r2SCAN predicts that BeK2F4 (#62) has a bulk modulus of 36 GPa.

Measurements on GdBO3 (C2/c) find a saturation moment per atom of 1.32 μB (powder, 2 K, magnetisation saturated in 9 T). r2SCAN predicts that vaterite-type GdBO3 (#15) (remark: the magnetic order is undecided) has a largest atomic moment of 6.87 μB, a magnetisation of 0.48 T and a lead of parallel spins over the best other order of -2 meV per magnetic atom.

r2SCAN predicts that RhBa3O5 (#71) has a bulk modulus of 103 GPa.

r2SCAN+U predicts that Ba2LaCu2NbO8 (Ima2) (temperature: 300) (remark: without scattering by spins) has a lattice thermal conductivity in its best direction at 300 K by the Boltzmann equation in r2SCAN+U of 4.40 W/(m K), a mean lattice thermal conductivity with one isotope of each element at 300 K by the Boltzmann equation in r2SCAN+U of 3.69 W/(m K), a lattice thermal conductivity along a at 300 K by the Boltzmann equation in r2SCAN+U of 2.24 W/(m K), a lattice thermal conductivity along b at 300 K by the Boltzmann equation in r2SCAN+U of 4.40 W/(m K) and a lattice thermal conductivity along c at 300 K by the Boltzmann equation in r2SCAN+U of 4.37 W/(m K).

r2SCAN predicts that Bi2SrO6 (#162) has a shear modulus of 38 GPa and a Young's modulus of 98 GPa.

HSE06 gives ZrSn7O16 (Immm) a volume of 12.1 Å³ per atom.

GW (G₀W₀@r2SCAN) gives normal spinel Al2MgO4 (start: r²SCAN) a theoretical band gap of 8.80 eV.

Boltzmann equation in r2SCAN+U, with Cd's mass set to 300 predicts that Mn3Cd2O8 (#12) (temperature: 300, mass of: Cd, mass: 300.0) (remark: without scattering by spins) has a mean lattice thermal conductivity at 300 K by the Boltzmann equation in r2SCAN+U, with one element's mass changed of 8.33 W/(m K), a lattice thermal conductivity in its best direction at 300 K by the Boltzmann equation in r2SCAN+U, with one element's mass changed of 9.97 W/(m K), a lattice thermal conductivity in its worst direction at 300 K by the Boltzmann equation in r2SCAN+U, with one element's mass changed of 7.11 W/(m K), a ratio of the best direction's lattice thermal conductivity to the worst's at 300 K by the Boltzmann equation in r2SCAN+U, with one element's mass changed of 1.40, a mean lattice thermal conductivity with one isotope of each element at 300 K by the Boltzmann equation in r2SCAN+U, with one element's mass changed of 8.48 W/(m K) and a lattice thermal conductivity along a at 300 K by the Boltzmann equation in r2SCAN+U, with one element's mass changed of 7.56 W/(m K).

LDA predicts that Sr2CaRh (Cmcm) has a formation energy of -0.23 eV per atom.

r2SCAN gives chalcopyrite GaCuTe2 (#122) a change of the gap with temperature near 300 K at a fixed lattice, with r2SCAN's phonons of -0.135 meV/K.

a calculation of effective masses (r2SCAN on HSE06's structure, without spin-orbit coupling) gives BiCaK (#129) a distance from the holes' edge to the other spin's of 0.00 eV.

phonons alone in r2SCAN, at 300 K predicts that Sc2PS (#166) has a mean free path of electrons at 300 K of 9.5 nm and a phonon-limited resistivity at 300 K of 14.86 μΩ cm.

Boltzmann equation in r2SCAN predicts that BeNaSb (#194) has a share of the lattice thermal conductivity that is tunnelling between modes at 300 K by the Boltzmann equation in r2SCAN of 0.76 %, a ratio of the best direction's lattice thermal conductivity to the worst's at 300 K by the Boltzmann equation in r2SCAN of 6.55, a lattice thermal conductivity in its worst direction at 300 K by the Boltzmann equation in r2SCAN of 1.43 W/(m K), a mean width of the phonons, as a share of their frequency, at 300 K by the Boltzmann equation in r2SCAN of 2.19 % and a mean lattice thermal conductivity in r2SCAN at 300 K of 6.7 W/(m K).

r2SCAN+rVV10 predicts that BiPd4As3 (#44) has a volume of 18.2 Å³ per atom.

HSE06 predicts that TaZn2N3 (#36) has a lattice thermal conductivity along a at 300 K by the Boltzmann equation in HSE06 of 20.47 W/(m K), a lattice thermal conductivity along b at 300 K by the Boltzmann equation in HSE06 of 21.11 W/(m K), a lattice thermal conductivity along c at 300 K by the Boltzmann equation in HSE06 of 24.01 W/(m K), a free path beyond which half of the heat is carried at 300 K by the Boltzmann equation in HSE06 of 116.7 nm, a mean lattice thermal conductivity with one isotope of each element at 300 K by the Boltzmann equation in HSE06 of 22.76 W/(m K) and a share of the heat-carrying phonons' scattering that is by four-phonon collisions at 300 K by the Boltzmann equation in HSE06 of 6.5 %.

Boltzmann equation in PET-OMat, on a structure that the potential relaxed and DFT didn't gives InGd3O6 (#148) (temperature: 300) a mean width of the phonons, as a share of their frequency, at 300 K by the Boltzmann equation in a learned potential of 2.15 %, a share of the lattice thermal conductivity that is tunnelling between modes at 300 K by the Boltzmann equation in a learned potential of 6.23 %, a share of the heat-carrying phonons' scattering that is by four-phonon collisions at 300 K by the Boltzmann equation in a learned potential of 3.3 % and a free path beyond which half of the heat is carried at 300 K by the Boltzmann equation in a learned potential of 81.8 nm.

r2SCAN gives Ir4Fe (#87) a shear modulus of 177 GPa and a Young's modulus of 449 GPa.

r2SCAN+DMFT at 600 K with a fixed double counting predicts that Fe6MgGe6 (#191) has a daylight transmittance of a metal's 10 nm film by DMFT of 23 %, a paramagnet's gap in DMFT's optics of 0.0 eV, a weight of the conductivity under 0.5 eV by DMFT, as a share of the bands' of 66 %, an absorption coefficient at 5000 nm by DMFT of 29.0 per μm, a reflectance at 5000 nm by DMFT of 83 % and a solar absorptance of a flat surface by DMFT of 46.5 %.

Boltzmann equation in r2SCAN gives FeB2 (#62) a share of the lattice thermal conductivity that is tunnelling between modes at 300 K by the Boltzmann equation in r2SCAN of 0.40 %, a ratio of the best direction's lattice thermal conductivity to the worst's at 300 K by the Boltzmann equation in r2SCAN of 1.13, a lattice thermal conductivity in its worst direction at 300 K by the Boltzmann equation in r2SCAN of 50.54 W/(m K), a mean width of the phonons, as a share of their frequency, at 300 K by the Boltzmann equation in r2SCAN of 0.40 % and a mean lattice thermal conductivity in r2SCAN at 300 K of 53.05 W/(m K).

r2SCAN gives a (112)-oriented Al2MnSi surface (#136) (spin-restricted) a surface energy of 1.91 J/m².

r2SCANh gives Bi2Mo2O9 (Pbcn) an electronic permittivity of 5.34, a lowest optical vibration at Γ of 30 cm⁻¹ and a highest vibration at Γ, with the longitudinal shift of 1013 cm⁻¹.

r2SCAN predicts that alpha′-Ga2S3 (#9) has a lattice thermal conductivity in its best direction at 300 K by the Boltzmann equation in r2SCAN of 10.66 W/(m K).

Boltzmann equation in r2SCAN predicts that ilmenite SnZnO3 has a share of the lattice thermal conductivity that is tunnelling between modes at 300 K by the Boltzmann equation in r2SCAN of 4.72 %, a ratio of the lattice thermal conductivity in r2SCAN with dispersion forces at 300 K in the best direction to that in the worst of 1.28, a lattice thermal conductivity in r2SCAN with dispersion forces at 300 K in the worst direction of 5.94 W/(m K), a mean width of the phonons, as a share of their frequency, in r2SCAN with dispersion forces at 300 K of 2.28 % and a mean lattice thermal conductivity in r2SCAN (with dispersion forces for layers and chains) at 300 K of 7.06 W/(m K).

HSE06 gives In2TeSe2 (#109) a theoretical band gap of 2.20 eV.